Calculated properties

| Compound | Space group | Case | Functional | Remark | Result | lab value |
|---|---|---|---|---|---|---|
| CaCdH2O2F2 | Pm | - | DFT-r2SCAN | doubtful | hole mass (harmonic mean over directions) 2.443 m_e | - |
| Ga3InSbAs3 | No. 6 | - | PBEsol+D3(BJ) | doubtful: it includes the strain energy of another functional's geometry | energy of mixing from InGa3Sb4 and InGa3As4 in the Pm structure 2.768 meV/atom | - |
| Hg3Cd3S2Se4 | No. 156 | - | DFT-r2SCAN | doubtful | lattice thermal conductivity along the c axis at 300 K 0.431 W/(m K) | - |
| GaIn4N2Sb3 | No. 160 | - | PET-OMat-S (machine-learned potential) | - | bulk modulus 46 GPa | - |
| Sn2HgMgAsP3 | No. 1 | - | DFT-PBEsol | - | electron effective mass 0.04 electron masses | - |
| CdZn4S2Te3 | R3m | - | WC | doubtful: it includes the strain energy of another functional's geometry | formation energy -0.43 eV per atom | - |
| GaNaPH | No. 156 | - | DFT-PBEsol | without LO-TO splitting | highest zone-center phonon 1515 cm⁻¹ | - |
| SiSe2 | No. 122 | - | PET-OMAD-S (machine-learned potential) | - | shear modulus (Hill average) 15.01 GPa; Young's modulus (Hill average) 36.30 GPa; elastic constant C11 40.26 GPa; elastic constant C12 -1.99 GPa; elastic constant C13 22.20 GPa; elastic constant C33 42.19 GPa | - |
| K3Cu3P2 | R-3m | - | DFT-r2SCAN | - | lattice constant a 5.665 Å; lattice constant c 19.95 Å; density 3.325 g/cm³; mean distance to the nearest neighbour 2.668 Å | a = 5.72, c = 19.93 Å (diffraction) |
| GaZn2CuTe4 | No. 121 | under biaxial strain of -0.8% in the (100) plane | Hartree-Fock | - | lowest optical phonon at the zone centre (negative if imaginary) 59.25 cm⁻¹ | - |
| GeSiCSn | No. 160 | - | PET-OMat-S (machine-learned potential) | without LO-TO splitting | highest zone-center phonon 698 cm⁻¹ | - |
| Sc2SrTe4 | No. 10 | - | DFT-HSE06 | - | formation energy -1.60 eV per atom | - |
| Sn2GeS2Se4 | No. 156 | - | HISS | - | calculated band gap 0.76 eV | - |
| InGaAl3N5 | No. 44 | - | DFT-r2SCAN | doubtful | hole mass (harmonic mean over directions) 0.752 m_e | - |
| NbTa2HfC4 | No. 25 | - | DFT-PBEsol | - | phonon-limited resistivity at 300 K 20.8 μΩ cm | - |
| Cu2ZnSnS4 | I-42m | - | DFT-r2SCAN | - | formation energy -0.59 eV per atom | Cu2ZnSnS4 (I-4): formation enthalpy = -468 kJ/mol, or -0.606 eV per atom (at 298 K, by reaction calorimetry from simple sulphides) |
| LiTiRhGe | F-43m | - | MS1 | doubtful | hole mass (harmonic mean over directions) 0.957 m_e | - |
| Hf3SSe2Te3 | P3m1 | - | r2SCAN+D3(BJ) | without LO-TO splitting | highest zone-center phonon 282 cm⁻¹ | - |
| TiNb4CN4 | No. 187 | - | DFT-PBEsol | - | bulk modulus 312 GPa | - |
| ZnCd4SeTe4 | No. 119 | - | DFT-PBEsol | - | calculated band gap 0.59 eV | - |
| Fe8B3C | No. 89 | - | DFT-r2SCAN | doubtful | lowest optical phonon at the zone centre (negative if imaginary) -249.4 cm⁻¹ | - |
| AgRbC2 | No. 123 | - | DFT-PBEsol | - | formation energy 0.44 eV per atom | - |
| Ga2SrH2 | No. 164 | - | DFT-PBEsol | - | volume 15.0 Å³ per atom | volume = 15.71 Å³/atom (diffraction) |
| Ca3SrN4H2 | No. 1 | - | BEEF-vdW | - | volume 16.1 Å³ per atom | - |